DFT results

Task: estimate the SCAN result for gallium phosphide in No. 166.
Answer: calculated widest band gap in the vicinity of the Fermi level 1.080 eV and calculated occupied-unoccupied gap 1.080 eV
As measured, GaP (F-43m) has a band gap of 2.24 eV (p-type).

Task: estimate the AM05 result for neutral antisite titanium on the magnesium sublattice in MgB$_2$TiO$_6$ in No. 148 (calculated in a cell of 40 atoms).
Answer: calculated widest band gap in the vicinity of the Fermi level 2.761 eV and calculated occupied-unoccupied gap 0.000 eV

Q: What does HSE03 give for CuAu-ordered InAlAs2 in P-4m2?
A: The calculated widest band gap in the vicinity of the Fermi level is 1.147 eV and the calculated occupied-unoccupied gap is 1.147 eV.

Q: What does HSE06@PBE give for a neutral oxygen vacancy in beta-CdH$_2$O$_2$ (calculated in a cell of 30 atoms)?
A: The calculated widest band gap in the vicinity of the Fermi level is 3.896 eV and the calculated occupied-unoccupied gap is 3.896 eV.
As measured, CdH2O2 (P-3m1) has a band gap of 4.45 eV (nanostructure, 40 nm, optical absorption).

Task: estimate the GGA-PBEsol result for a substitutional tin impurity at the indium site (next to 1 As and 3 P) in In$_2$GaAsP$_2$ in No. 9 (8.33% Sn substitution).
Answer: calculated widest band gap in the vicinity of the Fermi level 0.353 eV and calculated occupied-unoccupied gap 0.000 eV

Task: estimate the r²SCAN result for a neutral Zn vacancy (4-fold site) in Zn2Sn3O8 in P63mc (26-atom cell).
Answer: calculated widest band gap in the vicinity of the Fermi level 1.729 eV and calculated occupied-unoccupied gap 0.401 eV

Q: What does HSE06@PBE give for the neutral sulfur self-interstitial in ordered In$_{0.25}$Ga$_{0.75}$Se$_{0.75}$S$_{0.25}$ in No. 156 (calculated in a cell of 32 atoms)?
A: The calculated widest band gap in the vicinity of the Fermi level is 1.222 eV and the calculated occupied-unoccupied gap is 1.222 eV.

Q: What does PBE0@PBE give for a neutral sulfur vacancy (site 1 of 4) in 8H-zinc sulfide (calculated in a cell of 48 atoms)?
A: The calculated widest band gap in the vicinity of the Fermi level is 3.600 eV and the calculated occupied-unoccupied gap is 3.600 eV.
In the lab, undoped ZnS (8H, P63mc) shows a band gap of 3.83 eV.

Q: What does PBE+D3(BJ) give for ordered In$_{0.75}$Ga$_{0.25}$S in No. 156?
A: The calculated widest band gap in the vicinity of the Fermi level is 0.830 eV and the calculated occupied-unoccupied gap is 0.830 eV.

Task: estimate the HSE06@PBE result for strontium chloride in No. 58.
Answer: calculated widest band gap in the vicinity of the Fermi level 6.722 eV and calculated occupied-unoccupied gap 6.722 eV
As measured, SrCl2 (Fm-3m) has a band gap of 7.5 eV (Cl K and L2).

Task: estimate the GGA-PBE result for cubic spinel germanium nitride.
Answer: calculated widest band gap in the vicinity of the Fermi level 1.899 eV and calculated occupied-unoccupied gap 1.899 eV

Task: estimate the PBE+D3(BJ) result for rubidium chloride in No. 166 (biaxially strained by +1% in the (111) plane).
Answer: calculated widest band gap in the vicinity of the Fermi level 4.739 eV and calculated occupied-unoccupied gap 4.739 eV
In experiments on unstrained RbCl (NaCl structure, Fm-3m), the band gap is 8.35 eV.

Task: estimate the GGA-PBE result for a neutral molybdenum vacancy in ordered Mo$_{0.5}$W$_{0.5}$O$_3$ in No. 99 (calculated in a cell of 32 atoms) (remark: doubtful: the moment doesn't fit the electron count, so bands are partly filled on this k-mesh).
Answer: calculated widest band gap in the vicinity of the Fermi level 0.908 eV and calculated occupied-unoccupied gap 0.000 eV

Task: estimate the PBE0 result for NaZnAs in No. 129.
Answer: calculated widest band gap in the vicinity of the Fermi level 1.912 eV and calculated occupied-unoccupied gap 1.912 eV

Task: estimate the GGA-PBE result for a neutral aluminum vacancy (site 1 of 6) in Al$_3$PAs$_2$ in No. 156 (calculated in a cell of 36 atoms) (remark: doubtful: the moment doesn't fit the electron count, so bands are partly filled on this k-mesh).
Answer: calculated widest band gap in the vicinity of the Fermi level 1.004 eV and calculated occupied-unoccupied gap 0.000 eV

Task: estimate the GGA-PBE result for In substituting for Zn in ZnSe in I-4m2 (under -1% of biaxial strain in the (001) plane, 12.5% In).
Answer: calculated widest band gap in the vicinity of the Fermi level 0.740 eV and calculated occupied-unoccupied gap 0.000 eV
Measurements on undoped ZnSe (F-43m) find a band gap of 2.58 eV (298 K).